IrSbTe in Pca21 / r2SCAN meta-GGA / calculated density: 10.94 g/cm^3 / decomposition energy ΔEd (compound minus competing phases): -93 meV/atom / energy of cohesion: 4.46 eV per atom; vs experiment: IrSbTe (pyrite type, P213): density = 11.2 g/cm³ (298 K, ordered, X-ray density)
triclinic Ca2O6RuSc in P1 / r2SCAN meta-GGA / net magnetic moment μ: 0.00 μB per atom
monoclinic FeMg3O4 in C2/m / r2SCAN+U / atomic volume: 9.6 Å3/atom
tetragonal NaO6W2 in I4mm / r2SCAN+U / ΔEf: -2.15 eV per atom
rhombohedral NpS2Sr in R-3m / r2SCAN meta-GGA / maximum atomic magnetic moment μ_max: 3.71 μ_B / saturation magnetization: 0.00 T / absolute value of the spin polarization at EF: 0.0 % / energy advantage of parallel spin alignment over the best alternative arrangement: -223 meV per magnetic atom
TlAl2F7 in Pmma / HSE06 hybrid DFT / theoretical smallest valence-to-conduction band separation at the same k-point: 5.31 eV
vacancy-ordered double perovskite Br6Cs2Te / HSEsol / theoretical band gap: 2.58 eV; vs experiment: optical gap = 2.68 eV (powder, UV-visible absorption)
triclinic AsFeNiO5 in P-1 / r2SCAN+U / maximum atomic magnetic moment μ_max: 3.97 μ_B / saturation magnetization: 0.40 T / energy advantage of parallel spin alignment over the best alternative arrangement: -31 meV per magnetic atom
trigonal Ba2CdPbTl2 in P3m1 / r2SCAN meta-GGA / theoretical band gap: 0.00 eV
alpha-Ga2O3 in R-3c / HSE06 hybrid DFT / theoretical band gap: 4.70 eV; vs experiment: band gap = 5.1 eV (α, corundum)
cubic Re4SiV3 in Im-3m / r2SCAN meta-GGA / net magnetic moment μ: 0.00 μB per atom
trigonal Cu3KSe2 in P-3m1 / r2SCAN meta-GGA / calculated density: 4.22 g/cm^3 / energy of cohesion: 3.44 eV per atom
orthorhombic Cs2HgTe2 in Ibam / DFT (PBE) / ΔEf: -0.76 eV per atom
tetragonal As2Mg5Si in I-4m2 / r2SCAN+rVV10 / ΔEf: -0.52 eV per atom
Fe2CoP in I-4 / r2SCAN meta-GGA / calculated density: 7.48 g/cm^3 / decomposition energy ΔEd (compound minus competing phases): 64 meV/atom / energy of cohesion: 4.64 eV per atom / Fermi-level density of states: 0.51 per eV per atom
orthorhombic Li5NiO4 in Aea2 / r2SCAN meta-GGA / theoretical band gap: 1.36 eV
Be2VN3 in Cmc21 / r2SCAN meta-GGA / theoretical smallest valence-to-conduction band separation at the same k-point: 2.10 eV
cubic GeNiZn in F-43m / r2SCAN meta-GGA / ΔEf: -0.16 eV per atom
tetragonal BaCrSe2 in P4/nmm / DFT (PBE) / net magnetic moment μ: 0.00 μB per atom
orthorhombic I2LaO2Y in Pmma / DD-r2SCANH with spin-orbit coupling / theoretical band gap: 4.95 eV
tetragonal BeF2 in P4_12_12 / r2SCAN+rVV10 / ΔEf: -3.52 eV per atom; vs experiment: BeF2 (phase not stated): formation enthalpy = -1000 kJ/mol, or -3.5 eV/atom (298 K)
β-HfMo2O8 / r2SCAN meta-GGA / atomic volume: 12.9 Å3/atom
Na2Mg(SeO4)2·2H2O in P-1 / r2SCAN+rVV10 / ΔEf: -1.44 eV per atom
monoclinic MnO4Ta in P2/c / DFT (PBE) / calculated density: 7.43 g/cm^3 / decomposition energy ΔEd (compound minus competing phases): 26 meV/atom / energy of cohesion: 6.40 eV per atom